| Formula | Symmetry | Case | Functional | Result | measured |
|---|---|---|---|---|---|
| iron difluoride (FeF2) | Imma | - | a test of r2SCAN+U's magnetic order (no splitting calculated) | mean altermagnetic splitting in HSE06 0.000 eV | - |
| MnCr3S6 | R3 | - | r2SCAN | net magnetic moment 1.30 μB/atom | - |
| molybdenum mononitride (MoN) | P-6m2 | NM calculation | r2SCAN | volume 10.0 Å³/atom | MoN (P63mc): volume 10.01 Å³/atom (diffraction) |
| Se2S | C2 | - | HSE06 | calculated band gap 2.05 eV | - |
| Y2Mg7S10 | P-1 | - | HSE06 | formation energy -1.76 eV/atom | - |
| Ba3CrSbO3 | P63/m | - | r2SCAN+rVV10 | largest atomic moment 2.25 μB; magnetisation 0.00 T; lead of parallel spins over the best other order -270 meV per magnetic atom | - |
| EuMn2B6 | Immm | - | r2SCAN | bulk modulus 186 GPa | - |
| KCaP | F-43m | - | r2SCAN | volume 30.7 Å³/atom | - |
| TiV2RuP4 | P21212 | - | r2SCAN | density 5.44 g/cm³; cohesive energy 5.12 eV/atom; states at Fermi level 0.489 per eV per atom | - |
| Mn3(TeO3)4 | P-1 | - | r2SCAN+U | calculated band gap 0.97 eV | - |
| Cs2LiAsO4 | Cmc21 | - | PBE | volume 19.8 Å³/atom | volume 18.69 Å³/atom (diffraction) |
| rhombohedral bismuth triselenide | R-3m | - | r2SCAN+rVV10 | exfoliation energy 18.2 meV/Å² | - |
| CsCr2F6 | P212121 | - | a learned potential, on a structure that the potential relaxed and DFT didn't | volume by a learned potential, on a structure that it relaxed and DFT didn't 17.48 Å³ per atom; formation energy by a learned potential, on a structure that it relaxed and DFT didn't -2.898 eV per atom; energy above rivals by a learned potential, on a structure that it relaxed and DFT didn't 31 meV per atom | - |
| TbCuGe | P63mc | - | r2SCAN | bulk modulus 88 GPa | - |
| BeTiN2 | P21/c | - | r2SCANh | calculated least direct gap 2.98 eV; density 3.82 g/cm³ | - |
| Sc2FeSi2 | Immm | - | r2SCAN | density 4.11 g/cm³; energy above competing phases 50 meV/atom; cohesive energy 5.08 eV/atom; states at Fermi level 0.47 per eV per atom | - |
| Hf3InN | Pm-3m | - | PBE | net magnetic moment 0.00 μB/atom | - |
| ScMoB4 | Cmmm | - | r2SCAN | net magnetic moment 0.00 μB/atom | - |
| LiTlSe2 | P-3m1 | - | r2SCAN | calculated band gap 0.44 eV | - |
| copper tungsten sulfide (Cu2WS4) | P-42c | - | r2SCAN | calculated least direct gap 1.70 eV | - |
| Zr5Sn3N | P63/mcm | - | PBE | formation energy -0.86 eV/atom | - |
| Y6NiAl2 | Cm | - | r2SCAN | formation energy -0.29 eV/atom | - |
| CuCdPd2O4 | P42/mmc | - | r2SCAN | largest atomic moment 0.43 μB; magnetisation 0.08 T; size of the spin polarisation at Fermi level 22 %; lead of parallel spins over the best other order 12 meV per magnetic atom | - |
| V4Sb2H | I4/mmm | double counting: fixed, kelvin: 600 | PBEsol+DMFT at 600 K with a fixed double counting | magnetic ions' share of the states at the poorer edge of the gap by DMFT, taken as 0 if there is no gap or a wide band sets it 0.0 % | - |